Simulation summary

Formula  Symmetry  Theory  Remark  Result  experiment
YB4  P4/mbm  optB86b-vdW  -  a-axis length 7.093 angstrom; length of lattice vector c 4.013 angstrom  a = 7.098, c = 4.018 Å (UB4 type, 298 K)
Fe2TiO4  Imma  HSE06+D3  D3 may have made this false  a-axis length 5.801 angstrom; lattice parameter b 5.909 angstrom; length of lattice vector c 8.827 angstrom  -
monoclinic Ba2V2Te2O11  No. 11  AM05  -  a-axis length 7.552 angstrom; lattice parameter b 7.688 angstrom; length of lattice vector c 9.622 angstrom; lattice angle β 93.91 deg  -
SrGa2O4  P21/c  PBE+D3  -  a-axis length 8.376 angstrom; lattice parameter b 9.035 angstrom; length of lattice vector c 10.767 angstrom; lattice angle β 94.04 deg  -
rutile SnO2  -  optB88-vdW  -  a-axis length 4.801 angstrom; length of lattice vector c 3.239 angstrom  a = 4.73, c = 3.18 Å (cassiterite)
rhombohedral thorium nitride (Th3N4)  No. 166  LAK  -  a-axis length 3.891 angstrom; length of lattice vector c 28.036 angstrom  a = 3.871, c = 27.385 Å (Al4C3 type, 298 K, X-ray powder diffraction)
orthorhombic Ba4B11O20F  No. 36  DFT-PBE  -  a-axis length 19.067 angstrom; lattice parameter b 10.872 angstrom; length of lattice vector c 8.743 angstrom  a = 18.811, b = 10.715, c = 8.603 Å (296 K, diffraction, on the paper's own axes)
RhGa3  P42/mnm  revPBE  -  a-axis length 6.584 angstrom; length of lattice vector c 6.725 angstrom  a = 6.481, c = 6.527 Å (powder XRD)
hexagonal Pd2Ge  No. 189  SCAN  -  a-axis length 6.611 angstrom; length of lattice vector c 3.522 angstrom  a = 6.712, c = 3.408 Å (Fe2P type)
cubic CsSnCl3  Pm-3m  rev-vdW-DF2  -  a-axis length 5.553 angstrom  a = 5.589 Å (powder XRD)
AlB2-type CrB2  -  DFT-HSE06  -  a-axis length 2.982 angstrom; length of lattice vector c 3.089 angstrom  a = 2.969, c = 3.066 Å (θ, AlB2 type)
trigonal Ca-Mg-Bi compound CaMg2Bi2  No. 164  DFT-PBE  -  a-axis length 4.791 angstrom; length of lattice vector c 7.716 angstrom  a = 4.733, c = 7.678 Å (CaAl2Si2 type, trigonal, 300 K, neutron powder diffraction)